[DFT (PBE)] Cs5RbBr6 [P2/m], uniaxially strained by -0.8% along [100] (remark: doubtful): directional harmonic mean hole mass ⟨1/mh*⟩⁻¹ = 1.418 m0
[RPBE] B1 lithium chloride, P = 6 GPa: directional harmonic mean hole mass ⟨1/mh*⟩⁻¹ = 1.209 m0
[r2SCAN+D3(BJ)] KSrIn3P4 [P-43m]: calculated Eg (direct) = 0.665 eV
[DFT (PBEsol)] PbCl2, sheet: CBM effective mass = 0.41 m0
[rev-vdW-DF2] ordered TiSi0.5Sn0.5 [P-6m2] (remark: doubtful: it includes the strain energy of another functional's geometry): E_f = -0.27 eV atom⁻¹
[DFT (PBEsol)] ordered Ge1.5Si1.5N4 [R3], +1.6% equibiaxial strain in (0001), other strain components zero: calculated electronic band gap = 2.72 eV
[DFT (PBEsol)] SnCSi [C2/m]: mean distance between the carbon site and the 4 closest atoms = 1.988 Å
[DFT (PBEsol)] TaSi [Cmmm]: min. optical phonon freq. at Γ (imag. as negative) = -92.48 cm-1
[DFT (PBE)] Hf3Ge3N8 [R3]: average volume per atom = 13.6 Å3/atom
[LAK] Sn2CGe [P-4m2]: average volume per atom = 22.8 Å3/atom
[DFT (PBEsol)] boron arsenide, 2D slab (remark: without LO-TO splitting): maximum zone-center phonon frequency (no LO-TO splitting) = 832 cm-1
[DFT (PBEsol)] Pt3Cd3Sn2 [Pm]: lattice constant a = 5.703 Å, lattice constant b = 4.320 Å, ρ = 12.58 g/cc, average nearest-neighbor distance ⟨dNN⟩ = 2.712 Å, conventional unit cell angle β = 92.27 degrees, shortest Pt–X distance (X in the first shell) = 2.639 Å
[DFT (PBEsol)] MgSnCSe [R3m], -2.4% uniaxial strain along [11-20], other dimensions held (remark: without LO-TO splitting): maximum zone-center phonon frequency (no LO-TO splitting) = 638 cm-1
[DFT (PBEsol)] platinum silicide [P63/mmc]: E_f = -0.63 eV atom⁻¹; vs lab value: PtSi (Pnma): formation enthalpy = -120 kJ/mol, or -0.62 eV/atom (298.15 K)
[r2SCAN+D3(BJ)] Sn5CuO6 [P4mm], at 4 GPa: average volume per atom = 15.3 Å3/atom
[DFT (r2SCAN)] AlGaN2 [P3m1]: min. optical phonon freq. at Γ (imag. as negative) = 194.8 cm-1
[DFT (LDA)] Na2BiAsSnS6 [P3]: CBM effective mass = 0.47 m0
[Vashishta (force field)] alpha-quartz silica [P3221], uniaxially strained by -1% along [11-20]: strain-induced change in total energy = 0.235 meV per atom, uniaxial normal stress (compression negative) = -0.604 GPa
[DFT (PBEsol)] FeCoNi [P3m1], uniaxially strained by +1% along [0001]: lattice constant a = 2.452 Å, c-axis length = 6.158 Å, ρ = 8.986 g/cc, average nearest-neighbor distance ⟨dNN⟩ = 2.452 Å, shortest Co–X distance (X in the first shell) = 2.452 Å, distance from cobalt to the furthest atom in its first coordination sphere = 2.513 Å
[DFT (PBEsol)] CoAg [P2/m]: mean distance between the silver site and the 12 closest atoms = 2.698 Å
[PW91] ordered Ge0.5Si0.5O2 [Cmmm], uniaxially strained by -2% along [100]: calculated electronic band gap = 3.16 eV
[DFT (PBEsol)] ordered Ge0.2Si0.8 [R3m]: average volume per atom = 20.5 Å3/atom
[Tersoff (force field)] 3C-silicon carbide [F-43m], (001) biaxial strain, ε = +0.5%: strain-induced change in total energy = 0.674 meV per atom, ⟨σ∥⟩ (tension positive) = 2.072 GPa
[hybrid DFT (HSE06)] BaFeO3 [Pm-3m], [001], [110] shear strain component = +2.25%: calculated electronic band gap = 0.00 eV